Computed values

| Crystal | Space group | Case | Functional | Remark | Result | lab value |
|---|---|---|---|---|---|---|
| CsCl-type TmCd | - | - | DFT-LDA | - | average DOS within approximately ±0.2 eV of the Fermi level 5.290 states/eV per atom; average band velocity magnitude at EF 0.711 10⁵ m/s; spin polarisation near the Fermi level -88.68 %; maximum atom-resolved spin moment 1.226 Bohr magnetons | - |
| MoSn₂S₆ | C2/m, No. 12 | uniaxial [100] strain of -2% | optB88-vdW | - | average DOS within approximately ±0.2 eV of the Fermi level 0.458 states/eV per atom; spin polarisation near the Fermi level 43.58 %; maximum atom-resolved spin moment 0.555 Bohr magnetons | - |
| IrPdGe | P4/nmm, No. 129 | - | WC | - | average DOS within approximately ±0.2 eV of the Fermi level 0.677 states/eV per atom | - |
| CSi₅ | I-4m2, No. 119 | - | DFT (PBE) | doubtful | average DOS within approximately ±0.2 eV of the Fermi level 0.053 states/eV per atom | - |
| Al2Au | I4/mcm | +1.5% biaxial strain in the (110) plane | DFT (PBEsol) | - | average DOS within approximately ±0.2 eV of the Fermi level 0.364 states/eV per atom; strain energy 2.887 meV/atom; mean in-plane stress (negative in compression) 1.244 GPa | - |
| ordered Ta₀.₅Nb₀.₅W | P2/m, No. 10 | uniaxial [100] strain of -3% | DFT (PBE) | - | average DOS within approximately ±0.2 eV of the Fermi level 0.654 states/eV per atom | - |
| CuSn₂ZnO₄ | P4mm, No. 99 | at p = 0.5 GPa | MS2 | - | average DOS within approximately ±0.2 eV of the Fermi level 0.206 states/eV per atom | - |
| ScBSb2 | Pmma | on the lattice of AlBSb2 | DFT-LDA | doubtful: it relaxed to a cell whose proportions differ from the given one's by over 8% | average DOS within approximately ±0.2 eV of the Fermi level 0.601 states/eV per atom | - |
| cubic perovskite SrFeO3 | Pm-3m | - | DFT (PBEsol) | - | average DOS within approximately ±0.2 eV of the Fermi level 0.225 states/eV per atom; spin polarisation near the Fermi level -29.43 %; maximum atom-resolved spin moment 2.780 Bohr magnetons | ordered moment 2.96 μB (cubic perovskite, single crystal, for Fe, 2 K, single-crystal neutron diffraction) |
| L10 NiCu | - | ε_biax = +3% in the (100) plane | DFT-LDA | doubtful | average DOS within approximately ±0.2 eV of the Fermi level 1.093 states/eV per atom | - |
| InNbS₃ | - | nanosheet, +1.5% in-plane biaxial strain | DFT (PBE) | doubtful | average DOS within approximately ±0.2 eV of the Fermi level 0.380 states/eV per atom | - |
| Pt₃PdGe₂Si₂ | Pm, No. 6 | uniaxial [100] strain of -1.6% | rev-vdW-DF2 | - | average DOS within approximately ±0.2 eV of the Fermi level 0.256 states/eV per atom | - |
| K₂ZrMoSe₆ | P4/mmm, No. 123 | at p = 6 GPa | SCAN | - | average DOS within approximately ±0.2 eV of the Fermi level 0.557 states/eV per atom | - |
| Cu₂NiAl | Fm-3m, No. 225 | at p = 6 GPa | DFT (PBE) | - | average DOS within approximately ±0.2 eV of the Fermi level 0.392 states/eV per atom; average band velocity magnitude at EF 8.204 10⁵ m/s | - |
| W₂Mo | P-3m1, No. 164 | ε_biax = +3% in the (0001) plane | DFT (PBEsol) | - | average DOS within approximately ±0.2 eV of the Fermi level 0.518 states/eV per atom; average band velocity magnitude at EF 7.293 10⁵ m/s; strain energy 44.88 meV/atom; mean in-plane stress (negative in compression) 14.90 GPa | - |
| cadmium germanium nitride | P3m1, No. 156 | ε_biax = +1% in the (0001) plane | rSCAN | - | average DOS within approximately ±0.2 eV of the Fermi level 0.121 states/eV per atom | - |
| PbGe₂Si₂ | R3m, No. 160 | at p = 1 GPa | RPBE | - | average DOS within approximately ±0.2 eV of the Fermi level 0.080 states/eV per atom | - |
| Ti₂IrPdSi₄ | Pm, No. 6 | uniaxial [010] strain of -1.5% | DFT (PBE) | - | average DOS within approximately ±0.2 eV of the Fermi level 0.570 states/eV per atom; strain energy 1.148 meV/atom; uniaxial normal stress (compression negative) -1.572 GPa | - |
| body-centered cubic titanium | - | - | DFT (PBEsol) | - | average DOS within approximately ±0.2 eV of the Fermi level 2.151 states/eV per atom; average band velocity magnitude at EF 3.120 10⁵ m/s | - |
| FeCo₂ | P-6m2, No. 187 | at p = 12 GPa | DFT (PBEsol) | doubtful | average DOS within approximately ±0.2 eV of the Fermi level 1.315 states/eV per atom; spin polarisation near the Fermi level -4.51 % | - |
| Ba₂Mn₃As₂O₂ | I-4m2, No. 119 | under uniaxial strain of -3% in the [110] direction, other dimensions fixed | DFT (PBE) | - | average DOS within approximately ±0.2 eV of the Fermi level 0.412 states/eV per atom; maximum atom-resolved spin moment 3.677 Bohr magnetons | - |
| MnPt₄ | I4/mmm, No. 139 | - | DFT-LDA | - | average DOS within approximately ±0.2 eV of the Fermi level 1.310 states/eV per atom; spin polarisation near the Fermi level 25.87 %; maximum atom-resolved spin moment 3.453 Bohr magnetons | - |
| RuTiS₄ | Cmmm, No. 65 | - | DFT (PBE) | - | average DOS within approximately ±0.2 eV of the Fermi level 0.620 states/eV per atom | - |
| Pd2Ni2GeSi | P-6m2 | - | LAK | - | average DOS within approximately ±0.2 eV of the Fermi level 0.487 states/eV per atom | - |